{"compound": "Cu2ZnSnS4", "space_group": "I-4", "method": "r²SCAN+rVV10", "cell volume per atom [Å^3/atom]": 19.6, "measured": "volume = 20.02 Å³/atom (293 K, diffraction)"}
{"compound": "GaSiO3", "space_group": "P21", "method": "r²SCAN+rVV10", "cell volume per atom [Å^3/atom]": 14.3}
{"compound": "Mg4Ni", "space_group": "P4/nbm", "method": "r²SCAN", "cell volume per atom [Å^3/atom]": 20.3}
{"compound": "ZnMnSi2O6", "space_group": "C2/c", "method": "r²SCANh", "cell volume per atom [Å^3/atom]": 11.4}
{"compound": "Rh5HgGa4", "space_group": "P4/mmm", "method": "r²SCAN", "cell volume per atom [Å^3/atom]": 14.2}
{"compound": "Pd4Cu3Ga2", "space_group": "P-3m1", "method": "r²SCAN", "cell volume per atom [Å^3/atom]": 13.5}
{"compound": "Li3Ba2MgSb4", "space_group": "P-4m2", "method": "r²SCAN+rVV10", "cell volume per atom [Å^3/atom]": 27.5}
{"compound": "Fe4Co3", "space_group": "R-3m", "method": "r²SCAN", "cell volume per atom [Å^3/atom]": 11.4}
{"compound": "AgGe2Si21O48", "space_group": "P1", "method": "r²SCAN", "cell volume per atom [Å^3/atom]": 12.9}
{"compound": "ordered SiSe0.875S0.125", "space_group": "P-1", "method": "r²SCAN+D4", "cell volume per atom [Å^3/atom]": 21.7}
{"compound": "Ni12Pt2Si7", "space_group": "P-6", "method": "r²SCAN", "cell volume per atom [Å^3/atom]": 11.5}
{"compound": "Y3Cu2Ga9", "space_group": "Immm", "method": "r²SCAN", "cell volume per atom [Å^3/atom]": 17.8}
{"compound": "NiRhAl2", "space_group": "P4/mmm", "method": "r²SCAN", "cell volume per atom [Å^3/atom]": 12.5}
{"compound": "Lu31BiO32(O2)16", "space_group": "Cm", "method": "r²SCAN", "cell volume per atom [Å^3/atom]": 12.2}
{"compound": "SmNiSi3", "space_group": "Cmmm", "method": "r²SCAN", "cell volume per atom [Å^3/atom]": 16.8}
{"compound": "Ba3Bi2TeO9", "space_group": "P-3c1", "method": "r²SCAN", "cell volume per atom [Å^3/atom]": 16.5, "measured": "volume = 16.41 Å³/atom (diffraction)"}